Computed values

Crystal	Symmetry	System	Method	Volume [Å³/atom]	experiment
Ba2TaO4	I4/mmm	+1.6% uniaxial strain along [001]	HSE12s	15.9	-
intermetallic MnCo4Al5	P4/mmm	-	SevenNet-0 (machine-learned potential)	11.9	-
CsCl-type scandium monoarsenide	Pm-3m	-	DFT (r2SCAN)	19.4	ScAs (Fm-3m): volume 20.39 Å³/atom (diffraction)
SrLaAsSe	R3m	-	DFT (PBEsol)	29.4	-